Relaxed structures from a DFT study of As on S's site in CdS (F-43m)

They can include metastable forms and reference structures, such as a clean host or a free molecule. Learned potentials proposed many of the starting structures, and made any amorphous part.

A periodic cell (AsCd27S26, charge +2, atomic moments summing to 0.6 μB), relaxed in r2SCAN:
54
Lattice="-8.8163 0 8.8163 0 8.8163 8.8163 -8.8163 8.8163 0" pbc="T T T"
Cd -3.176 6.067 3.168
Cd -5.748 8.643 3.175
Cd -8.694 11.774 3.667
S -4.386 4.299 4.373
S -7.441 7.335 4.386
S -10.322 10.183 4.562
Cd -5.885 5.842 5.771
Cd -5.893 0.028 5.897
Cd -11.746 5.893 5.895
Cd -8.821 8.736 6.036
Cd -11.788 11.727 5.984
Cd -8.838 14.78 6.022
Cd -5.794 11.779 6.054
S -7.351 4.371 7.185
S -4.448 7.314 7.252
S -13.277 10.273 7.447
S -7.327 10.262 7.382
S -10.294 13.212 7.368
S -10.292 7.253 7.478
Cd -5.773 3.17 8.749
Cd -0.19 8.854 8.692
Cd -2.9 11.615 8.727
Cd -8.665 5.835 8.774
Cd -2.954 5.93 8.765
Cd -11.723 8.842 8.847
Cd -5.846 8.779 8.817
Cd -8.818 11.746 8.824
Cd -5.933 14.672 8.819
As -8.024 2.141 9.962
S -9.657 3.724 10.072
S -7.321 7.305 10.293
S -13.268 7.361 10.278
S -10.28 10.283 10.306
S -4.371 10.258 10.264
S -7.359 13.209 10.287
S -13.194 13.307 10.31
S -10.318 16.183 10.251
Cd -8.788 8.816 11.711
Cd -5.895 11.705 11.678
Cd -11.742 11.791 11.712
Cd -8.876 14.684 11.673
Cd -2.941 8.812 11.754
Cd -14.634 14.769 11.8
S -10.241 7.299 13.183
S -7.318 10.248 13.181
S -13.298 10.376 13.174
S -10.324 13.265 13.187
S -13.192 16.209 13.29
S -16.006 13.388 13.463
Cd -8.853 11.733 14.534
Cd -11.848 8.774 14.551
S -10.381 10.247 15.906
S -16.16 16.24 16.249
S -13.134 13.262 16.282

A periodic cell (AsCd27S26, charge +4, atomic moments summing to 0.5 μB), relaxed in r2SCAN:
54
Lattice="-8.8163 0 8.8163 0 8.8163 8.8163 -8.8163 8.8163 0" pbc="T T T"
Cd -3.167 6.032 3.227
Cd -5.675 8.492 3.258
Cd -9.007 12.014 3.487
S -10.282 10.199 4.448
S -4.399 4.267 4.471
S -7.4 7.232 4.516
Cd -5.711 5.928 5.822
Cd -3.019 8.733 5.809
Cd -8.797 8.817 5.972
Cd -11.686 11.671 5.97
Cd -5.857 11.719 5.988
Cd -8.754 14.667 5.976
S -10.368 7.364 7.337
S -4.389 7.288 7.419
S -13.227 10.208 7.373
S -7.338 10.258 7.394
S -10.276 13.208 7.383
S -7.496 4.21 7.479
Cd -0.315 8.499 8.469
Cd -14.109 12.079 8.627
Cd -3.082 11.638 8.713
Cd -8.801 6.188 8.789
Cd -5.857 8.836 8.846
Cd -8.821 11.726 8.84
Cd -11.738 8.824 8.894
Cd -5.913 14.614 8.863
Cd -11.641 14.726 8.892
As -8.212 2.804 9.114
S -9.862 4.026 10.019
S -13.231 7.284 10.296
S -7.31 7.363 10.327
S -10.283 10.264 10.317
S -4.394 10.28 10.316
S -7.364 13.182 10.307
S -13.128 13.329 10.422
S -10.217 16.217 10.366
Cd -5.914 11.727 11.728
Cd -8.809 14.631 11.743
Cd -5.861 5.968 11.809
Cd -8.831 8.808 11.758
Cd -2.978 8.816 11.758
Cd -11.716 11.714 11.779
S -7.334 10.243 13.205
S -13.271 10.291 13.217
S -10.336 13.262 13.217
S -10.229 7.264 13.254
S -16.037 13.266 13.317
S -13.205 16.195 13.259
Cd -8.932 11.66 14.452
Cd -5.896 8.818 14.664
Cd -11.801 14.694 14.692
S -10.368 10.25 16.038
S -13.217 13.244 16.192
S -16.084 16.161 16.204
